LDA run on cubic FeSi2 in Fm-3m, #225 finished: volume per atom = 12.5 Å^3/atom [measured: FeSi2 (P4/mmm): volume 12.47 Å³/atom (diffraction)]
r²SCAN run on monoclinic Ca2HfZrSb4 in P2/m, #10 finished: volume per atom = 28.2 Å^3/atom
LDA run on cubic PuIn2 in Fd-3m, #227 finished: volume per atom = 23.6 Å^3/atom
PET-OMAD-S (machine-learned potential) run on monoclinic Pb6CdSnSe8 in P2/m, #10, -0.5% uniaxial strain along [100] finished: volume per atom = 27.3 Å^3/atom
GGA-PBEsol run on triclinic CuAg3Cd2Ge2S2Te6 in P1, #1, at 4 GPa (remark: doubtful: this method may have relaxed the cell to another structure than the given one) finished: volume per atom = 24.9 Å^3/atom
GGA-PBEsol run on tetragonal Ag5Al2 in I4/mmm, #139 finished: volume per atom = 16.1 Å^3/atom
HSE06+D3 run on CF4 in C2/c finished: volume per atom = 13.4 Å^3/atom [measured: volume 13.28 Å³/atom (diffraction)]
MACE-MPA-0 (machine-learned potential) run on rhombohedral CuPS2 in R3m, #160 finished: volume per atom = 19.2 Å^3/atom
GGA-PBEsol run on tetragonal TaCoSi in P4_2/mmc, #131 finished: volume per atom = 14.9 Å^3/atom
rVV10 run on monoclinic C22H18B2 in P2_1/c, #14, at 8 GPa finished: volume per atom = 7.1 Å^3/atom [measured: C22H18B2 (P21/c) at ambient pressure: volume 9.31 Å³/atom (108 K, diffraction)]
rev-vdW-DF2 run on Hf2SnS4Se2 in P3m1, -0.75% biaxial strain in the (0001) plane finished: volume per atom = 23.1 Å^3/atom
r²SCAN run on rhombohedral Ru3Cu4 in R3m, #160 finished: volume per atom = 12.6 Å^3/atom
PET-OMat-S (machine-learned potential) run on rhombohedral AgCu2Sn4 in R-3m, #166 finished: volume per atom = 22.1 Å^3/atom
rev-vdW-DF2 run on orthorhombic LiGaSe2 in Ibam, #72 finished: volume per atom = 22.2 Å^3/atom [measured: LiGaSe2 (Pna21): volume 22.98 Å³/atom (diffraction)]
r²SCAN run on Co4Ni in Immm finished: volume per atom = 10.7 Å^3/atom
PET-OMat-S (machine-learned potential) run on tetragonal Nb4W in I4/m, #87 finished: volume per atom = 17.8 Å^3/atom
HSE run on orthorhombic Y4S3O4 in Amm2, #38 finished: volume per atom = 16.8 Å^3/atom
Stillinger-Weber (force field) run on tetragonal HgCdSeTe in P-4m2, #115 finished: volume per atom = 30.8 Å^3/atom
SevenNet-0 (machine-learned potential) run on cubic Mo12IrPt3 in Fm-3, #202 finished: volume per atom = 15.8 Å^3/atom
optB88-vdW run on rhombohedral COTe in R3m, #160, at 0.5 GPa finished: volume per atom = 25.3 Å^3/atom
PBEsol+D3 run on trigonal SrGaSiH in P3m1, #156, +1.2% biaxial strain in the (10-10) plane finished: volume per atom = 18.2 Å^3/atom [measured: unstrained SrGaSiH (P3m1): volume 19.00 Å³/atom (diffraction)]
PET-MAD-S 1.6+D3(BJ) (machine-learned potential) run on ScBr2I in C2/m, +2.4% biaxial strain in the (001) plane finished: volume per atom = 34.4 Å^3/atom
rVV10 run on triclinic C20H16Br4FeS8Se8 in P-1, #2, -1.6% biaxial strain in the (010) plane finished: volume per atom = 15.4 Å^3/atom
r²SCAN run on triclinic Zn6S2Te3Se in P1, #1 finished: volume per atom = 24.3 Å^3/atom